1. Li3BiSe4 [I-42m]: DFT-r2SCAN mass per unit volume 4.373 g/cc, mean NN distance 2.541 Å, lattice parameter along the a axis 5.996 Å, c-axis lattice parameter 11.53 Å, mean Li-site bond distance (CN = 4) 2.549 Å
2. Al4GaP5 [I-4]: DFT-r2SCAN mass per unit volume 2.701 g/cc, mean NN distance 2.367 Å, lattice parameter along the a axis 8.647 Å, c-axis lattice parameter 5.468 Å, mean P-site bond distance (CN = 4) 2.368 Å
3. CIn4Cl6O [R3m], at 1 GPa: r2SCAN+D3(BJ) mass per unit volume 3.648 g/cc, mean NN distance 2.174 Å, average distance from the In site to the atoms in its nearest-neighbour shell 2.494 Å
4. ordered HfGe0.5Si0.5O4 [I-4, no. 82]: DFT-r2SCAN mass per unit volume 8.147 g/cc, mean NN distance 1.781 Å, lattice parameter along the a axis 4.780 Å, c-axis lattice parameter 10.45 Å, mean Hf-site bond distance (CN = 8) 2.186 Å
5. HfMo2Si2C5 [P3m1, no. 156]: DFT-r2SCAN mass per unit volume 6.489 g/cc, mean NN distance 1.961 Å, lattice parameter along the a axis 3.341 Å, c-axis lattice parameter 12.88 Å, mean Hf-site bond distance (CN = 4) 2.143 Å
6. TiV3Mn4 [Fmmm, no. 69]: DFT-PBEsol mass per unit volume 7.456 g/cc, mean NN distance 2.467 Å, lattice parameter along the a axis 5.721 Å, cell length b 8.109 Å, c-axis lattice parameter 16.15 Å
7. Pb2SnC2 [Imm2]: r2SCAN+rVV10 mass per unit volume 8.724 g/cc, mean NN distance 2.221 Å, lattice parameter along the a axis 3.054 Å, cell length b 3.555 Å, c-axis lattice parameter 39.07 Å, average distance from the Pb site to the atoms in its nearest-neighbour shell 2.619 Å
8. B2 PdAl [Pm-3m, no. 221], +0.8% isotropic strain within the (001) plane: DFT-r2SCAN (remark: doubtful: the k-mesh, or the interpolation on it, may be too coarse) mass per unit volume 7.775 g/cc, mean NN distance 2.645 Å, shortest Al–neighbor distance in the first coordination shell 2.645 Å, largest Al–ligand distance in the first coordination shell 2.645 Å, perpendicular strain ε_⊥ along the (001) normal -1.324 %; vs expt.: unstrained PdAl (cubic, Pm-3m): density = 7.812 g/cm³ (phase stable above 1128 K, X-ray)
9. SnSi5 [P2/c]: DFT-r2SCAN mass per unit volume 3.225 g/cc, mean NN distance 2.399 Å, lattice parameter along the a axis 5.627 Å, cell length b 5.628 Å, c-axis lattice parameter 8.880 Å, cell angle beta (conventional cell) 108.4 deg
10. V7W5 [Cmmm, no. 65]: DFT-r2SCAN mass per unit volume 12.26 g/cc, mean NN distance 2.641 Å, lattice parameter along the a axis 6.124 Å, cell length b 18.37 Å, c-axis lattice parameter 3.073 Å, average distance from the V site to the atoms in its nearest-neighbour shell 2.808 Å
11. RhMn [Pm-3m]: DFT-PBEsol (remark: not the ground state; doubtful: the cell's symmetry or starting geometry may have kept it from a lower structure) mass per unit volume 9.860 g/cc, mean NN distance 2.585 Å, lattice parameter along the a axis 2.985 Å, mean Rh-site bond distance (CN = 12) 2.718 Å; vs expt.: a = 3.051 Å (β (CsCl type), quenched from 900/550 °C)
12. In3GaAs3Bi [P4/mmm, no. 123]: DFT-r2SCAN mass per unit volume 7.219 g/cc, mean NN distance 2.716 Å, lattice parameter along the a axis 4.115 Å, c-axis lattice parameter 11.52 Å, mean Bi-site bond distance (CN = 6) 2.965 Å
13. Hf2IrRhFe2Ga2 [P-4m2, no. 115]: DFT-r2SCAN mass per unit volume 13.04 g/cc, mean NN distance 2.650 Å, lattice parameter along the a axis 4.332 Å, c-axis lattice parameter 6.128 Å, mean Fe-site bond distance (CN = 8) 2.653 Å
14. NaTbTe2 [R-3m, no. 166]: DFT-PBEsol mass per unit volume 5.862 g/cc, mean NN distance 3.107 Å, lattice parameter along the a axis 4.390 Å, c-axis lattice parameter 22.25 Å, mean Te-site bond distance (CN = 6) 3.142 Å; vs expt.: a = 4.411, c = 22.456 Å (alpha-NaFeO2 type, rhombohedral, 300 K, synchrotron powder XRD)
15. Ca2ScRuO6 [C2/m, no. 12]: DFT-HSE06 mass per unit volume 4.492 g/cc, mean NN distance 2.028 Å, lattice parameter along the a axis 9.487 Å, cell length b 5.538 Å, c-axis lattice parameter 5.534 Å, cell angle beta (conventional cell) 125.0 deg
16. MnCo4In5 [P4/mmm, no. 123]: DFT-PBEsol mass per unit volume 9.601 g/cc, mean NN distance 2.673 Å, lattice parameter along the a axis 3.052 Å, c-axis lattice parameter 16.06 Å, average distance from the In site to the atoms in its nearest-neighbour shell 2.766 Å
17. Mn4Pt2CuAu [C222, no. 21]: DFT-r2SCAN mass per unit volume 12.35 g/cc, mean NN distance 2.655 Å, lattice parameter along the a axis 5.373 Å, cell length b 8.088 Å, c-axis lattice parameter 5.387 Å, mean Au-site bond distance (CN = 12) 2.759 Å
18. ordered W0.75Mo0.25N [Fdd2, no. 43]: DFT-r2SCAN mass per unit volume 14.29 g/cc, mean NN distance 2.175 Å, lattice parameter along the a axis 5.727 Å, cell length b 11.51 Å, c-axis lattice parameter 9.921 Å
19. ordered Mg0.5Cd0.25Zn0.25S [Cm, no. 8], Cm-ordered: DFT-HSE06 mass per unit volume 3.258 g/cc, mean NN distance 2.410 Å, lattice parameter along the a axis 6.937 Å, cell length b 12.00 Å, c-axis lattice parameter 13.23 Å, cell angle beta (conventional cell) 99.97 deg
20. Pd3Cd [Pm-3m, no. 221]: DFT-r2SCAN mass per unit volume 11.23 g/cc, mean NN distance 2.826 Å, lattice parameter along the a axis 3.997 Å, mean Cd-site bond distance (CN = 12) 2.826 Å
21. SnSeTe [I2_12_12_1, no. 24]: DFT-HSE06 mass per unit volume 4.818 g/cc, mean NN distance 2.618 Å, lattice parameter along the a axis 6.271 Å, cell length b 6.619 Å, c-axis lattice parameter 10.80 Å, mean Sn-site bond distance (CN = 4) 2.651 Å
22. Ba2IrCuZn4 [Amm2, no. 38]: DFT-r2SCAN mass per unit volume 7.206 g/cc, mean NN distance 2.691 Å, lattice parameter along the a axis 7.472 Å, cell length b 4.198 Å, c-axis lattice parameter 11.63 Å, mean Zn-site bond distance (CN = 6) 2.639 Å
23. ordered VSi0.5Ge0.5 [Pmc2_1, no. 26]: DFT-PBEsol mass per unit volume 6.185 g/cc, mean NN distance 2.443 Å, lattice parameter along the a axis 3.851 Å, cell length b 4.774 Å, c-axis lattice parameter 5.918 Å, mean V-site bond distance (CN = 7) 2.532 Å
24. CoIr4Zn [P4/mmm, no. 123]: DFT-PBEsol mass per unit volume 18.45 g/cc, mean NN distance 2.632 Å, lattice parameter along the a axis 2.690 Å, c-axis lattice parameter 11.11 Å, mean Ir-site bond distance (CN = 12) 2.668 Å